Computed values

## rubidium tellurate (Rb2TeO4) in I4/mmm, neutral H at an interstitial site, 35-atom cell
HSE06 results
calculated widest gap near the Fermi level: 2.211 eV
calculated gap between filled and empty levels: 0.000 eV

## BaO4Sn3 in P-62c, Li substituting for Sn, 1 in 12
HSE06 results
calculated widest gap near the Fermi level: 2.513 eV
calculated gap between filled and empty levels: 0.000 eV

## KSbSr in P63/mmc
PBEsol results
calculated widest gap near the Fermi level: 0.474 eV
calculated gap between filled and empty levels: 0.474 eV

## CrNa2ScSe4 in P2/m, As substituting for Se (next to 1 Cr, 3 Na and 2 Sc), 1 in 16
GW (G0W0 from r2SCAN) results
remark: doubtful
calculated widest gap near the Fermi level: 0.794 eV
calculated gap between filled and empty levels: 0.794 eV

## BaAl2O4 in P6322, Br substituting for O (5-fold site), 12.5% Br
HISS results
calculated widest gap near the Fermi level: 3.394 eV
calculated gap between filled and empty levels: 1.816 eV
net spin moment of the cell: 1 μB
largest spin moment on one atom: 0.069 μB
lab value: BaAl2O4 (P63): optical gap 6.5 eV (roughly, at 10 K, by ultraviolet excitation spectroscopy, on a powder)

## In2Al3N5 in C2, neutral N vacancy (next to 2 Al and 2 In), 30-atom cell
vdW-DF2 results
calculated widest gap near the Fermi level: 2.186 eV
calculated gap between filled and empty levels: 0.000 eV

## Br4GeSr in C2, Ga substituting for Ge, 1 in 6
rVV10 results
calculated widest gap near the Fermi level: 1.668 eV
calculated gap between filled and empty levels: 0.248 eV

## Ga2InP2Sb in Cm, neutral In-on-Ga antisite defect (next to 2 P and 2 Sb), 36-atom cell
HSE06 results
calculated widest gap near the Fermi level: 1.127 eV
calculated gap between filled and empty levels: 1.127 eV

## Sr4Ti3O10 in I4/mmm, Y substituting for Sr (9-fold site), 25% Y
HSE06 results
remark: doubtful: the moment doesn't fit the electron count, so bands are partly filled on this k-mesh
calculated widest gap near the Fermi level: 2.843 eV
calculated gap between filled and empty levels: 0.000 eV
net spin moment of the cell: 0.778 μB
largest spin moment on one atom: 0.383 μB
lab value: Sr4Ti3O10 (I4/mmm): band gap 3.39 eV (film, 49.3 nm, in the basal plane, ellipsometry and reflectivity)

## Rb2LiLuCl6 in Fm-3m, S substituting for Cl, 1 in 24
BEEF-vdW results
remark: doubtful: the run may have ended in a false, metastable or unconverged electronic or spin state
calculated widest gap near the Fermi level: 4.356 eV
calculated gap between filled and empty levels: 0.000 eV

## CuNaPRb in P21/m
DD-r2SCANH results
calculated widest gap near the Fermi level: 1.840 eV
calculated gap between filled and empty levels: 1.840 eV

## Cu2GaInSe4 in I-42m
HSE06 results
calculated widest gap near the Fermi level: 0.857 eV
calculated gap between filled and empty levels: 0.857 eV

## Cd3Pb3S4Se2 in Cm, neutral Cd monovacancy (next to 4 S), 36-atom cell
r2SCAN0 results
remark: doubtful
calculated widest gap near the Fermi level: 1.806 eV

## Hf3S7SeZr in Pm, neutral S monovacancy (site 1 of 7), 24-atom cell
DD-RSH-CAM results
remark: doubtful
calculated widest gap near the Fermi level: 1.123 eV
net spin moment of the cell: 0.000 μB

## KPZn in P63/mmc
HSE06 results
calculated widest gap near the Fermi level: 1.633 eV
calculated gap between filled and empty levels: 1.633 eV

## Mn2O7Sc2 in Fd-3m, Re substituting for Mn, 1 in 8
PBEsol results
remark: doubtful
calculated widest gap near the Fermi level: 0.659 eV

## Cd2S3Te3Zn4 in P3m1, Ag substituting for Cd (next to 3 S and 1 Te), 1 in 8
HSE06 results
remark: doubtful
calculated widest gap near the Fermi level: 1.059 eV
net spin moment of the cell: 0.000 μB
largest spin moment on one atom: 0.000 μB

## lisiguangite (BiCuPtS3), Cd substituting for Cu, 12.5% Cd
PBEsol results
calculated widest gap near the Fermi level: 0.451 eV
calculated gap between filled and empty levels: 0.000 eV

## Sn2Si5CGe6 in P1
HSE06 results
calculated widest gap near the Fermi level: 0.215 eV
calculated gap between filled and empty levels: 0.215 eV

## AuKSe2 in P4/mbm
WC results
calculated widest gap near the Fermi level: 0.824 eV
calculated gap between filled and empty levels: 0.824 eV

## MgGaAlSe2Te2 in P1, Bi substituting for Se (site 1 of 2), 1 in 10
DD-r2SCANH results
calculated widest gap near the Fermi level: 1.637 eV
calculated gap between filled and empty levels: 1.637 eV
net spin moment of the cell: 1 μB
largest spin moment on one atom: 0.324 μB

## Cd2ORb2Se2 in C2/m, neutral Cd monovacancy, 28-atom cell
CAM-B3LYP results
remark: doubtful: the moment doesn't fit the electron count, so bands are partly filled on this k-mesh
calculated widest gap near the Fermi level: 1.144 eV
calculated gap between filled and empty levels: 0.000 eV
net spin moment of the cell: 1 μB
largest spin moment on one atom: 0.865 μB

## wurtz-stannite Cu2MgSe4Si, Co substituting for Cu, 1 in 8
DD-RSH-CAM results
calculated widest gap near the Fermi level: 2.083 eV
calculated gap between filled and empty levels: 2.083 eV
net spin moment of the cell: 2 μB
largest spin moment on one atom: 1.998 μB

## Al2In2PSb3 in Pm, neutral Al-on-P antisite defect, 32-atom cell
HSE06 results
calculated widest gap near the Fermi level: 0.460 eV
calculated gap between filled and empty levels: 0.000 eV